Simulation summary

1. BaSrICl$_3$ in No. 160: revTPSS calculated VBM–CBM gap 5.15 eV
2. MgMo$_2$Au$_3$ in No. 123, same cell size and shape as MgMo$_2$Rh$_3$: HSE06 calculated VBM–CBM gap 0.00 eV
3. YTiB4 in #71: PBEsol+DMFT calculated VBM–CBM gap 0.00 eV
4. Ta2WCO2 in Amm2, same cell size and shape as Ta2WCN2: HISS+SOC calculated VBM–CBM gap 0.00 eV
5. Ir3Pd3Ge2Si in P-6: HSE06 calculated VBM–CBM gap 0.00 eV
6. Ga2AsSb in P4/nmm, on the lattice of In2AsSb: SCAN calculated VBM–CBM gap 0.00 eV; vs observed: unstrained GaAs0.5Sb0.5 (alloy, F-43m): band gap 0.81 eV
7. rock-salt TaC in Fm-3m, +1.5% uniaxial strain along [110]: HSE06 calculated VBM–CBM gap 0.00 eV
8. NbSi$_2$ in No. 63, +1.2% equibiaxial strain in (001): PBEsol calculated VBM–CBM gap 0.00 eV; vs observed: unstrained NbSi2 (phase not stated): band gap 0 eV (metallic, no gap)
9. IrNiCu in No. 107: HSE06 calculated VBM–CBM gap 0.00 eV
10. Ti$_3$NiPd$_2$Ge$_3$ in No. 38: HSEsol calculated VBM–CBM gap 0.00 eV
11. CsRbTe in No. 129, ε$_{biax}$ = +3% in the (001) plane, all other strains zero: HSE06 calculated VBM–CBM gap 2.48 eV
12. Ag$_3$As in No. 221: HSE06 calculated VBM–CBM gap 2.04 eV
13. SrCaAl$_2$Si$_2$O$_8$F$_2$ in No. 5, ε$_{biax}$ = -2.25% in the (010) plane, all other strains zero: evGW0@r2SCAN calculated VBM–CBM gap 8.75 eV
14. ZrIr2SSe5 in Cm, at 1.5 GPa: HSE06 calculated VBM–CBM gap 0.00 eV
15. Zn3STe2 in Imm2: GW (G0W0@HSE06) calculated VBM–CBM gap 2.51 eV
16. Ga$_5$AlAs$_4$Sb$_2$ in No. 25: HSE06 calculated VBM–CBM gap 0.84 eV
17. ordered Mg$_{0.5}$Hg$_{0.5}$S in No. 12: HSE06@PBE calculated VBM–CBM gap 2.64 eV
18. Ra2SrSeS2 in C2/c: HSE12 calculated VBM–CBM gap 3.44 eV
19. In$_2$Al$_4$Se$_5$S in No. 8: HSE06+D3(BJ) calculated VBM–CBM gap 2.07 eV
20. TiRhCuGa in F-43m, +1.2% biaxial strain in the (111) plane: HSE06 calculated VBM–CBM gap 0.00 eV
21. Ra$_2$SrBr$_6$ in No. 189: HSE06 calculated VBM–CBM gap 4.76 eV
22. TiSi2-type RuAl$_2$, uniaxial [010] strain of +1.5%: GW (G0W0@HSE06) calculated VBM–CBM gap 1.11 eV; vs observed: unstrained RuAl2 (Fddd): band gap 0.3 eV (polycrystal, 95% dense, Arrhenius fit of resistivity above 500 K)
23. ordered Sr$_{0.25}$Ca$_{0.75}$F$_2$ in No. 221: evGW@r2SCAN calculated VBM–CBM gap 11.86 eV
24. V3Sb in Pm-3n, on the lattice of V3Ge: HSE06 calculated VBM–CBM gap 0.00 eV; vs observed: unstrained V3Sb (A15, Pm-3n): band gap 0 eV (a metal, no gap)
25. NiSi in No. 198, same cell size and shape as NiGe: LDA calculated VBM–CBM gap 0.00 eV; vs observed: unstrained NiSi (Pnma): band gap 0 eV (a metal, no gap)
26. rhombohedral BaTiO3 in R3m, +0.8% biaxial strain in the (0001) plane: HSE06 calculated VBM–CBM gap 4.01 eV; vs observed: BaTiO3 (P4mm): band gap 3.2 eV (undoped)
27. Ge$_3$Si$_{11}$ in No. 160: PBEsol calculated VBM–CBM gap 0.41 eV
28. BeHgZn2S4 in R3m, -1.5% uniaxial strain along [1-100]: DD-RSH-CAM calculated VBM–CBM gap 2.41 eV
29. Ti6AlSb2 in P-62m: r2SCAN calculated VBM–CBM gap 0.00 eV
30. ilmenite-type ZnGeO3 in R-3: TASK calculated VBM–CBM gap 4.23 eV
31. In$_2$AlP$_3$ in No. 44: r2SCAN calculated VBM–CBM gap 1.80 eV
32. Y$_3$Sc$_2$GaN$_6$ in No. 65, same cell size and shape as Y$_3$Sc$_2$InN$_6$: HSE06 calculated VBM–CBM gap 1.28 eV